Calculations on rhombohedral BiCa₂NbO₆ (R-3, No. 148) with MACE-MPA-0 (machine-learned potential) yield an enthalpy of formation of -2.59 eV/atom.
With AM05, we obtain for monoclinic Co₃NiRh₂ (C2/m, No. 12) a density of states within about 0.2 eV of the Fermi energy of 1.379 states/eV per atom, a DOS spin polarization near EF of -26.23 % and a maximum local spin moment of 1.822 μB.
Calculations on tetragonal CaGe₂NiRu (I-4m2, No. 119) with PBEsol yield a density of states within about 0.4 eV of the Fermi energy of 0.445 states/eV per atom.
With PBEsol, we obtain for hexagonal CCaFKO₃ (P-6m2, No. 187) an enthalpy of formation of -2.50 eV/atom.
With SCAN+rVV10, we obtain for orthorhombic Ca₂Cl₅Rb (Immm, No. 71) (at 4.5 GPa) a calculated direct band gap of 5.027 eV.
With PBEsol, we obtain for ScPt2Ag (I4/mmm) (on the lattice of ScPt2Zn) a phonon-limited basal-plane resistivity at 300 K of 8.589 uOhm cm, a c-axis ρe-ph at 300 K of 5.628 uOhm cm, an EPC constant λ of 0.149 and an electronic mean free path ℓ at 300 K of 21.59 nm.
Calculations on monoclinic AcLuNa₂S₄ (P2/m, No. 10) with HSE06 (remark: without LO-TO splitting) yield a highest optical phonon frequency at Γ of 280 cm-1.
With r2SCAN+D4, we obtain for cubic HNa₃O₄Se (P-43m, No. 215) a minimum optical phonon frequency ω_min at the Γ point (imaginary modes negative) of 129.5 cm-1, a mean high-frequency relative permittivity of 2.735, an orientationally averaged refractive index in the long-wavelength limit of 1.654 and an optical birefringence (extraordinary minus ordinary) of 0.000.
With PBEsol, we obtain for monoclinic Al₃Ca₂GaTe₈ (Pm, No. 6) a bulk elastic modulus of 30 GPa.
With r2SCAN+D3(BJ), we obtain for rhombohedral N₂Ti₃ (R-3c, No. 167) an enthalpy of formation of -1.69 eV/atom.
Calculations on NiSn2 (Fm-3m) with LDA yield a cell volume per atom of 19.5 Å3/atom.
With HSE06, we obtain for chalcopyrite AgAlS₂ a cell volume per atom of 21.4 Å3/atom. Experimentally, it has a volume of 20.80 Å³/atom (diffraction).